First-principles data

[DFT-PBEsol] SrCaLa2Ag2S6 (Pm, No. 6): average volume per atom = 23.5 Å^3/atom
[DFT-PBEsol] Yb2FeH6 (Fm-3m, No. 225): average volume per atom = 8.7 Å^3/atom
[DFT-HSE06] MgCN2 (R-3m, No. 166), -3% strain applied along the [0001] axis: average volume per atom = 10.8 Å^3/atom
[r2SCAN0] MnTcF6 (Fm-3m, No. 225), ferromagnetic order: average volume per atom = 16.2 Å^3/atom
[DFT-r2SCAN] KBaSb (F-43m): average volume per atom = 46.7 Å^3/atom
[AM05] delta-AuSn (P63/mmc), -0.75% uniaxial strain along [0001]: average volume per atom = 22.7 Å^3/atom [lab value: unstrained AuSn (P63/mmc): volume 22.35 Å³/atom (diffraction)]
[vdW-DF-cx] TiHgS2 (R-3m, No. 166) (remark: doubtful: it relaxed to a cell whose proportions differ from the given one's by over 8%): average volume per atom = 19.6 Å^3/atom
[PET-OMat-S (machine-learned potential)] Ga2Al3PAs4 (Imm2, No. 44): average volume per atom = 23.1 Å^3/atom
[GFN1-xTB (tight binding)] Ag7Cu (Fm-3m, No. 225): average volume per atom = 18.4 Å^3/atom
[MACE-MPA-0 (machine-learned potential)] InTe2 (P-3m1, No. 164), (10-10) plane strained biaxially by -0.5% (remark: doubtful: this method may have relaxed the cell to another structure than the given one): average volume per atom = 31.6 Å^3/atom
[PET-OMAD-S (machine-learned potential)] antiperovskite Sc3InN (Pm-3m), at 1.5 GPa: average volume per atom = 17.0 Å^3/atom [lab value: Sc3InN (Pm-3m) at ambient pressure: volume 17.60 Å³/atom (diffraction)]
[DFT-r2SCAN] In7GaN5Sb3 (R3m): average volume per atom = 21.1 Å^3/atom
[MACE-MPA-0 (machine-learned potential)] MnIr3Al2 (P4/mmm, No. 123) (remark: not the ground state): average volume per atom = 13.8 Å^3/atom
[HSE06+D3(BJ)] C5H13N3O3 (P-1), +2% biaxial strain in the (001) plane: average volume per atom = 9.2 Å^3/atom [lab value: unstrained C5H13N3O3 (P-1): volume 9.02 Å³/atom (120 K, diffraction)]
[r2SCAN-L] β-ZrSi (Cmcm, No. 63), +1.5% strain applied along the [100] axis: average volume per atom = 17.7 Å^3/atom [lab value: unstrained ZrSi (Cmcm): volume 17.49 Å³/atom (diffraction)]
[MACE-MPA-0 (machine-learned potential)] CdZnGeO4 (P2/m, No. 10): average volume per atom = 11.2 Å^3/atom
[DFT-r2SCAN] Hf5Zn3 (P4/mmm), -1% biaxial strain in the (001) plane: average volume per atom = 18.8 Å^3/atom
[r2SCAN+D3(BJ)] TiZr3SSe7 (P3m1, No. 156), (0001) plane strained biaxially by +1.2%: average volume per atom = 24.7 Å^3/atom
[BEEF-vdW] VW2Se6 (P-31m, No. 162): average volume per atom = 22.4 Å^3/atom
[r2SCAN+rVV10] Hf4ZrSe8Te2 (P3m1, No. 156), under 2 GPa pressure: average volume per atom = 25.0 Å^3/atom
[rev-vdW-DF2] TiPt2Se3Te3 (P31m, No. 157), (0001) plane strained biaxially by -1.2%: average volume per atom = 24.0 Å^3/atom
[optB88-vdW] Nb4InAlC2 (P-6m2, No. 187): average volume per atom = 15.5 Å^3/atom
[SevenNet-l3i5 (machine-learned potential)] NbZrInC (P-3m1, No. 164): average volume per atom = 17.4 Å^3/atom
[rev-vdW-DF2] Sb2STe2 (C2/m, No. 12): average volume per atom = 32.5 Å^3/atom